DFT results

Task: estimate the vdW-DF2 result for a (001) film of TiC (about 11 Å thick, with V for the outermost Ti).
Answer: work function 4.3 eV

Task: estimate the SCAN result for ScAlSb$_{2}$ [R3m] (remark: doubtful: it includes the strain energy of another functional's geometry).
Answer: heat of formation -0.3 eV per atom

Q: What does DFT-PBE give for In$_{2}$HfSiO$_{7}$ [Cm] (remark: doubtful)?
A: The hole effective mass m$_{h}$* harmonically averaged over directions is 2.803 mₑ.

Task: estimate the rev-vdW-DF2 result for TlInAl2Br8 [P-1] (remark: doubtful).
Answer: hole effective mass m$_{h}$* harmonically averaged over directions 1.129 mₑ

Q: What does MACE-MPA-0 (machine-learned potential) give for a neutral Cu vacancy defect in Ti$_{2}$CuAl [P4/mmm] (supercell size: 32 atoms, reference: pure elements)?
A: The E$_{f}$ is 2.0 eV.

Q: What does vdW-DF-C09 give for Al$_{2}$PAs (11$\bar{2}$0) [P3m1] (thickness t = 7.9 Å)?
A: The ionisation energy is 5.6 eV.

When Cd0.5Zn0.5S0.5Se0.5 (wurtzite, P63mc) is measured, the band gap is 2.43 eV (film, 300 K, optical transmission).
Task: estimate the HSE06@PBE result for CdZnSSe (11$\bar{2}$0) [R3m] (thickness t = 12.0 Å).
Answer: calculated smallest valence-to-conduction band gap at the same k-point 2.351 eV

Measurements on TaN (phase not stated) find a work function of 4.3 eV (film, approximate, gate metal).
Task: estimate the WC result for WC-type TaN (11$\bar{2}$0) (thickness t = 4.4 Å).
Answer: work function 3.9 eV

Q: What does vdW-DF-C09 give for a Ga atom occupying a Pb lattice site (next to 4 Se and 2 Te) in Pb$_{5}$SeTe$_{4}$ [Fmmm] (1/15 substitution)?
A: The calculated width of the largest electronic gap close to E$_{F}$ is 0.641 eV and the calculated ε(lowest unoccupied) − ε(highest occupied) is 0.000 eV.

Q: What does PBE+D3(BJ) give for TiMoS$_{4}$ [Cm]?
A: The heat of formation is -1.1 eV per atom.

Task: estimate the HSE06@PBE result for a neutral Se vacancy defect (3-fold site) in a sheet of Sb$_{2}$Se$_{3}$ (35 atoms/cell) (remark: doubtful).
Answer: ionisation energy 5.0 eV

Task: estimate the DFT-PBE result for ZrGeHf$_{4}$O$_{12}$ [I222].
Answer: mean atomic volume 24 Å³/atom

Task: estimate the DFT-PBE result for a neutral interstitial B atom in B2 MgRh (32 atoms/cell).
Answer: density of states N(E) averaged over approximately E$_{F}$ ± 0.4 eV 0.544 states/eV per atom

Q: What does PW91 give for LaCe$_{7}$ [Fm$\bar{3}$m]?
A: The calculated bandgap energy is 0.0 eV.

Q: What does MEAM (force field) give for CoCu$_{2}$ [I4/mmm]?
A: The single-crystal elastic constant C44 is 79.16 GPa, the Voigt-Reuss-Hill Poisson ratio ν$_{VRH}$ is 0.328, the longitudinal sound speed in the polycrystalline material is 5.238 km/s, the aggregate shear-wave velocity V$_{S}$ is 2.651 km/s and the Debye temperature (elastic) is 390.0 K.

Q: What does DFT-PBE give for VMoO$_{2}$ (10$\bar{1}$0) [P$\bar{3}$m1] (thickness t = 7.1 Å) (remark: doubtful: the cells may differ in a second way, such as a distortion that only some of them made, so their differences needn't come from the stated change)?
A: The specific surface energy is 0.3 J/m^2.